Calculated properties

Formula; Space group; System; Method; Remark; Result; experiment
Ta₂W₂Mo₃; C2/m; -; LDA; -; density of states within about 0.2 eV of the Fermi level 0.451 states/eV per atom; -
rock-salt yttrium bismuthide; Fm3̄m; (001) face, 18.7 Å slab; GGA-PBE; -; work function 4.04 eV; -
Cu2CoSiS4; I-42m; neutral Si-on-Cu antisite, 32-atom cell, from the pure elements; PET-OMat-S (machine-learned potential); not the ground state; defect formation energy 1.45 eV; -
Ti₂GaAl; Pmmm; (110) face, 11.6 Å slab; PW91; -; density of states within about 0.2 eV of the Fermi level 1.104 states/eV per atom; -
TaNbC₂; P4/mmm; (110) face, 4.5 Å slab; GGA-PBEsol; -; work function 3.44 eV; -
MgC2; I4/mmm; (001) surface, 8.4 Å film; SCAN; -; ionization potential 7.12 eV; -
tetradymite-type Sb₂SeTe₂; -; atomically thin sheet, 2 monolayers; r2SCAN+D3(BJ); -; electron affinity 4.25 eV; -
TiIrO₄; Cmmm; neutral point defect V_O (next to 2 Ir and 1 Ti), 24-atom supercell; BLYP; -; density of states within about 0.4 eV of the Fermi level 0.448 states/eV per atom; -
NbSi₅C₆; P3m1; -; GFN1-xTB (tight binding); -; density of states within about 0.4 eV of the Fermi level 0.269 states/eV per atom; -
Fe3Ge; Pm-3m; As substituting for Ge, 25% As; GGA-PBEsol; -; "density of states within about 0.4 eV of the Fermi level 0.949 states/eV per atom; spin polarisation near the Fermi level -43.48 %; net spin moment of the cell 25.37 μB; largest spin moment on one atom 2.161 μB"; -
HfTiSi₂; P2₁/m; (010) face, 9.2 Å slab; GGA-PBE; doubtful: it includes the strain energy of another functional's geometry; surface energy 1.88 J/m²; -
CoNiBr4; C2/m; -; LDA; -; calculated band gap 0.00 eV; -
AsSb3STe2Se3; Cm; Ti substituting for Sb (next to 2 S, 2 Se and 1 Te), 1 in 9; r²SCAN; doubtful: it includes the strain energy of another functional's geometry; substitution energy -1.69 eV; -
Ga₅As₂Sb₃; -; (100) surface slab, approximately 8 Å thick, {110} in cubic notation, with phosphorus replacing the outermost arsenic; r2SCAN+rVV10; -; electron affinity 3.98 eV; -
SnSiO₄; Pmn2₁; (100) face, 8.9 Å slab; HSE06@PBE; -; calculated band gap 2.23 eV; -
Ge₃Si₂C₃; P3m1; (112̄0) face, 6.6 Å slab; PW91; -; work function 4.37 eV; -
Ta₃NbC₄; Pm3̄m; -; LDA; -; energy of formation -0.69 eV per atom; -
In₂GaSb₃; P3m1; neutral point defect In_Ga, 24-atom simulation cell, with respect to the elemental phases; GGA-PBEsol; -; defect formation energy -0.01 eV; -
SnSSe; C2/m; -; PBE+D3(BJ); -; "lattice constant a 13.46 Å; lattice constant b 3.752 Å; lattice constant c 6.481 Å; density 5.279 g/cm³; mean distance to the nearest neighbour 2.632 Å; β of the conventional cell 118.0 °"; -
zirconium silicate (ZrSiO₄); F4̄3m; (110) face, 11.7 Å slab; GGA-PBE; -; electron affinity 4.54 eV; -
SrAg4Sb2; R-3m; (10-10) surface, 5.4 Å film; r²SCAN; -; work function 4.03 eV; -
Hf3Zr2SnO2; C2; -; GGA-PBEsol; -; density of states within about 0.4 eV of the Fermi level 0.601 states/eV per atom; -
PtPdGe2; Pmn21; (100) surface, 3.7 Å film; GGA-PBEsol; -; surface energy 1.03 J/m²; -
GaAl₃N₄; Cm; -; HSE06@PBE; -; calculated band gap 4.85 eV; GaAl3N4 (alloy, P63mc): band gap = 5.2 eV (film, doped, 295 K, photoluminescence)